Computed values

When trigonal calcium scandium nickel phosphide (CaScNi2P2) (P-3m1, No. 164) is calculated with r2SCAN, the interband ε2 (3 eV) is 7.4 and the interband ε2 (5 eV) is 8.0.

When tetragonal La-In-Bi compound La12In3Bi (P4/mmm, No. 123) is calculated with r2SCAN, the mean Bader basin volume (La) is 29.9 Å³, the mean Bader basin volume (In) is 41.2 Å³ and the mean Bader basin volume (Bi) is 42.6 Å³.

We ran r2SCAN on tetragonal Fe2Ge2La3N3 (I4/mmm, No. 139) and found that its volume is 17 Å³ per atom.

We ran r2SCAN on Ir-193 Mossbauer data on tetragonal Cr-Ru-Ir compound CrRu3Ir12 (P4/mmm, No. 123) and found that its mean isomer shift against Ir metal is 0.47 mm/s.

When Gd3Au3Sb4 (I-43d) is calculated with HSE06, the computed band gap is 0.9 eV.

When orthorhombic Nb-Ni-Al compound Nb12NiAl3 (Pmmm, No. 47) is calculated with r2SCAN, the plasma frequency is 2.91 eV, the rms Fermi velocity is 2.12 ×10⁵ m/s, the resistivity times mean free path is 13.7 ×10⁻¹⁶ Ω m², the lowest plasma frequency is 2.44 eV, the highest plasma frequency is 3.15 eV and the resistivity times mean free path along best axis is 11.9 ×10⁻¹⁶ Ω m².

When monoclinic lanthanum yttrium actinium selenide (LaY2AcSe4) (P2/m, No. 10) is calculated with r2SCAN+rVV10, the states at the Fermi level per eV per atom of its element (La 5d) is 0.82, the states at the Fermi level per eV per atom of its element (La 4f) is 0.23, the states at the Fermi level per eV per atom of its element (Y 4d) is 0.59, the states at the Fermi level per eV per atom of its element (Ac 6d) is 0.69, the states at the Fermi level per eV per atom of its element (Ac 5f) is 0.16 and the states at the Fermi level per eV per atom of its element (Se 4p) is 0.067.

As measured, BaAl2Si2O8 (P21/c) has a volume of 14.31 Å³/atom (diffraction). We ran r2SCAN on trigonal barium aluminosilicate (P-3m1, No. 164) and found that its volume is 15 Å³ per atom.